{"formula": "(01-11)-oriented Pt2In3 surface", "sg": "P-3m1", "xc": "r2SCAN+rVV10", "vacuum work function [eV]": 4.28}
{"formula": "TlPO3", "sg": "P-42_1c", "xc": "r²SCAN", "calculated density [g/cm^3]": 5.83, "energy relative to competing phases [meV atom⁻¹]": -102, "E_coh [eV atom⁻¹]": 4.78}
{"formula": "GdAuZn2", "sg": "Fm-3m", "xc": "r²SCAN", "shear modulus of elasticity [GPa]": 32, "elastic modulus [GPa]": 87}
{"formula": "Y17Bi6InO36", "sg": "P1", "xc": "HSEsol", "E_form [eV atom⁻¹]": -2.97}
{"formula": "(10-12)-oriented DyPt4In4 surface", "sg": "P6_3/mmc", "xc": "r²SCAN", "vacuum work function [eV]": 3.78}
{"formula": "Ba7SrTi8O24", "sg": "I4mm", "xc": "HSE06 with spin-orbit coupling where it matters, over all directions", "average electron effective mass [mₑ]": 0.67}
{"formula": "RePt8", "sg": "I4/mmm", "xc": "r²SCAN", "E_form [eV atom⁻¹]": -0.05}
{"formula": "K2SnBi", "sg": "Pbcm", "xc": "r2SCAN+rVV10", "magnetic moment per atom [Bohr magnetons per atom]": 0.00}
{"formula": "BaFeF4", "sg": "Cmc2_1", "case": "V_Fe^0 defect, Fe-rich limit", "xc": "r²SCAN", "energy of formation [eV]": -0.55}
{"formula": "Y4CdS2", "sg": "Cmcm", "xc": "GGA-PBEsol", "E_form [eV atom⁻¹]": -1.36}
{"formula": "calcite-type InBO3", "sg": "R-3c", "xc": "HSE", "theoretical min. direct gap [eV]": 5.19, "theoretical band gap including spin-orbit coupling [eV]": 4.70, "experiment": "band gap = 5.4 eV (powder)"}
{"formula": "ZnWO4", "sg": "P2/c", "xc": "r²SCAN", "calculated density [g/cm^3]": 7.91, "energy relative to competing phases [meV atom⁻¹]": -54, "E_coh [eV atom⁻¹]": 5.61, "experiment": "density = 7.87 g/cm³"}